formula; space group; system; measured; method; remark; calculated band gap [eV]
AlBN2; #156; -; -; evGW0@r²SCAN; -; 6.00
zinc-blende MgSe; F-43m; +3% biaxial strain in the (001) plane; unstrained MgSe (zinc blende, F-43m): band gap 4.05 eV (300 K); mTASK; -; 5.52
Ag2LaSbO2Se2; #99; -; -; vdW-DF2; -; 0.00
Zn2SnSiW2O12; #147; -; -; evGW0@r²SCAN; -; 4.16
LiSb3O4Br2; #38; (100) in-plane biaxial strain of +1%; -; DD-RSH-CAM; -; 3.00
manganese(III) oxide; #148; (0001) in-plane biaxial strain of -3%; unstrained Mn2O3 (ζ, perovskite, P-1): band gap 0.45 eV (direct); LDA; -; 0.00
SnMn3; #223; keeping the V3Sn lattice; unstrained SnMn3 (P63/mmc): band gap 0 eV (a metal, no gap); WC; -; 0.00
W8Ta2Hf; #12; -; -; HSEsol; -; 0.00
Al3Rh3Co2; #123; -; -; PBEsol+DMFT; -; 0.00
Pt2ZnIn2; P-3m1; at 8 GPa; -; r²SCAN; -; 0.00
X2 phase yttrium orthosilicate; -; (010) biaxial strain, ε_∥ = +1.5%, ε_⊥ = 0; unstrained Y2SiO5 (C2/c): optical gap 6.69 eV (8 K); LDA; -; 4.67
SnZr2P; #194; -; -; GGA-PBEsol; -; 0.00
ZnMgCo4Sc2; #38; -; -; r²SCAN; -; 0.00
ZrSeTe; #24; -; -; evGW0@r²SCAN; -; 2.33
Pt2Mo; #71; under 12 GPa; -; PBEsol+DMFT; -; 0.00
Al7P2As3Sb2; #160; -; -; GGA-PBEsol; -; 0.30
GeSiO4; #113; (001) in-plane biaxial strain of +0.8%; -; HSE06@PBE; -; 4.99
Fe3NiS6; R-3; -; -; HSE; doubtful; 0.00
SnSiC4As8; #215; -; -; HSE; -; 0.00
Al3Ga3P4N2; #156; (11-20) biaxial strain, ε_∥ = -3.6%, ε_⊥ = 0; -; HSE; -; 0.69
AuKRbAs; #11; -; -; LDA; -; 0.89
Hf2PbSrO6; #44; (100) in-plane biaxial strain of -0.75%; -; HSE; -; 4.72
Cu3Te2; #63; keeping the Pd3Te2 lattice; -; GGA-PBEsol; -; 0.00
AgCu2La8; #12; (010) biaxial strain, ε_∥ = -2.4%, ε_⊥ = 0; -; r²SCAN; -; 0.00